| Formula | Symmetry | Functional | Theoretical band gap [eV] | lab value |
|---|---|---|---|---|
| Pb₃SnS₃I₂ | P3m1, no. 156 | DFT-HSE06 | 1.01 | - |
| Cs2PbF4 | Aea2 | DFT-r2SCAN | 4.37 | - |
| Na₅AuSb₂ | R-3m, no. 166 | G0W0 with spin-orbit coupling | 0.88 | - |
| NaLiBaZn | P4mm, no. 99 | DFT-r2SCAN | 0.00 | - |
| CaCuTeI | P-3m1, no. 164 | HSE06+D3 | 2.43 | - |
| MgGaF3 | Pm-3m | rev-vdW-DF2 | 3.86 | - |
| CdCl | C2/m, no. 12 | DFT-HSE06 | 2.77 | - |
| NaAlI₄ | Pmn2₁, no. 31 | DFT-HSE06 | 4.21 | - |
| CaSnN₂ | R-3m, no. 166 | DFT-HSE06 | 2.77 | band gap = 2.3 eV (UV-vis diffuse reflectance) |
| RbSe | P-62m | DFT-HSE06 | 1.87 | - |
| RbCu2TaS4 | Ama2 | DFT-HSE06 | 3.12 | - |
| YPt3H | Pm-3m | DFT-r2SCAN | 0.00 | - |
| NaLaO2 | I41/amd | GW (G₀W₀@r2SCAN) | 5.19 | - |
| Zn2I3Cl | P2221 | r2SCAN+rVV10 | 2.07 | - |
| LaRe₂Si₂ | I4/mmm, no. 139 | DFT-r2SCAN | 0.00 | - |
| grumiplucite (Bi₂HgS₄) | - | HSE06 with spin-orbit coupling | 1.35 | band gap = 1.41 eV (powder, diffuse reflectance) |